{"compound": "tetragonal intermetallic RhNiCuAl", "space_group": "P4mm, no. 99", "method": "PBEsol", "calculated bandgap energy [eV]": 0.00}
{"compound": "2H-tin disulfide", "space_group": "P-3m1, no. 164", "system": "-3.6% biaxial strain parallel to (0001)", "method": "PBEsol", "calculated bandgap energy [eV]": 1.19, "measured": "SnS2 (P-3m1): band gap = 2.1 eV (n-type)"}
{"compound": "hexagonal VInP2Br2", "space_group": "P-6m2, no. 187", "system": "-3% [1-100] uniaxial strain", "method": "revTPSS", "calculated bandgap energy [eV]": 0.00}
{"compound": "Ru2PtAg", "space_group": "P3m1", "system": "at 8 GPa", "method": "LDA", "calculated bandgap energy [eV]": 0.00}
{"compound": "HfMoGe2", "space_group": "Pmmn", "system": "on the lattice of HfTiGe2", "method": "LAK", "calculated bandgap energy [eV]": 0.00}
{"compound": "orthorhombic Zr2NbGeO8", "space_group": "Pmm2, no. 25", "method": "PBE", "calculated bandgap energy [eV]": 0.00}
{"compound": "trigonal Mo2W2Se3Te5", "space_group": "P3m1, no. 156", "method": "MS2", "calculated bandgap energy [eV]": 0.64}
{"compound": "trigonal SnSi2CGe2", "space_group": "P3m1, no. 156", "system": "+1% biaxial strain parallel to (0001)", "method": "LDA", "calculated bandgap energy [eV]": 0.00}
{"compound": "cubic sodium tantalate", "space_group": "Pm-3m, no. 221", "method": "HSE06", "calculated bandgap energy [eV]": 3.83, "measured": "NaTaO3 (perovskite, Pnma): band gap = 4.0 eV (powder, diffuse reflectance)"}
{"compound": "tetragonal Cd4STe3", "space_group": "P-4m2, no. 115", "method": "r2SCAN", "calculated bandgap energy [eV]": 0.96}
{"compound": "BaAg2SnSe4", "space_group": "I222", "system": "+3% uniaxial strain along [001]", "method": "PBEsol", "calculated bandgap energy [eV]": 0.00, "measured": "unstrained BaAg2SnSe4 (orthorhombic, I222): band gap = 1.42 eV"}
{"compound": "monoclinic intermetallic TiTa5Ru6", "space_group": "P2/m, no. 10", "system": "-1% biaxial strain parallel to (010)", "method": "AM05", "calculated bandgap energy [eV]": 0.00}
{"compound": "tetragonal Cd3SSe2", "space_group": "I-4m2, no. 119", "method": "PBE0@PBE", "calculated bandgap energy [eV]": 2.25}
{"compound": "hexagonal Ge3Si", "space_group": "P-6m2, no. 187", "system": "-1% [0001] uniaxial strain", "method": "PBE0", "calculated bandgap energy [eV]": 1.32}
{"compound": "trigonal CdZnO2 (cadmium zinc oxide)", "space_group": "P3m1, no. 156", "system": "-1.5% biaxial strain parallel to (0001)", "method": "HSE06", "calculated bandgap energy [eV]": 1.43}
{"compound": "monoclinic Hf3WTi2N6 (hafnium tungsten titanium nitride)", "space_group": "C2/m, no. 12", "system": "lattice fixed to that of Hf3ZrTi2N6", "method": "LDA", "calculated bandgap energy [eV]": 0.00}
{"compound": "orthorhombic Ga3InP2As2", "space_group": "Pmm2, no. 25", "system": "+1% (001) biaxial strain, out-of-plane dimension fixed", "method": "GLLB-SC", "calculated bandgap energy [eV]": 1.15}
{"compound": "triclinic SnGe2Te3", "space_group": "P1, no. 1", "system": "P1-type order, 50% pairs of dissimilar atoms", "method": "optB88-vdW", "calculated bandgap energy [eV]": 0.62}
{"compound": "Ag2CuSn", "space_group": "Pmm2", "system": "+3% shear strain between [001] and [100]", "method": "rev-vdW-DF2", "calculated bandgap energy [eV]": 0.00}
{"compound": "InGaAl2O6", "space_group": "R32", "system": "R32 order with 0% unlike pairs", "method": "PBEsol+D3(BJ)", "calculated bandgap energy [eV]": 3.06}
{"compound": "trigonal AlBN2", "space_group": "P3m1, no. 156", "system": "-4.5% biaxial strain parallel to (0001)", "method": "HSE06@PBE", "calculated bandgap energy [eV]": 4.47}
{"compound": "monoclinic Y2GeSiO7", "space_group": "Cm, no. 8", "method": "HSE03", "calculated bandgap energy [eV]": 5.85}
{"compound": "Bi2SbAsSe3Te3", "system": "two-dimensional crystal", "method": "r²SCAN+SOC", "calculated bandgap energy [eV]": 0.38}
{"compound": "TiVCo2Si2", "space_group": "Pmn21", "system": "+1.5% biaxial strain in the (001) plane", "method": "r2SCAN", "calculated bandgap energy [eV]": 0.00}
{"compound": "cubic titanium difluoride", "space_group": "Fm-3m, no. 225", "method": "LDA", "calculated bandgap energy [eV]": 0.22}
{"compound": "orthorhombic Al2B4N5P", "space_group": "Amm2, no. 38", "method": "r²SCAN+rVV10", "calculated bandgap energy [eV]": 0.00}
{"compound": "cubic Ga2PSb", "space_group": "F-43m, no. 216", "method": "HSEsol", "calculated bandgap energy [eV]": 0.00}
{"compound": "tetragonal Bi2IrAlO6 (bismuth iridium aluminum oxide)", "space_group": "P4/mmm, no. 123", "method": "r2SCAN", "calculated bandgap energy [eV]": 0.00}
{"compound": "monoclinic CSi2O6", "space_group": "C2, no. 5", "method": "HSE06", "calculated bandgap energy [eV]": 8.25}
{"compound": "rhombohedral TaNb4C5 (tantalum niobium carbide)", "space_group": "R-3m, no. 166", "system": "+4.5% biaxial strain parallel to (0001)", "method": "PBEsol", "calculated bandgap energy [eV]": 0.00}
{"compound": "zinc-blende tin carbide", "space_group": "F-43m, no. 216", "method": "HSE06@PBE", "calculated bandgap energy [eV]": 1.55}
{"compound": "monoclinic InGa3O6 (indium gallium oxide)", "space_group": "Cm, no. 8", "method": "HSE06@PBE", "calculated bandgap energy [eV]": 2.87, "measured": "(In0.25Ga0.75)2O3 (alloy): band gap = 4.55 eV (PLD film)"}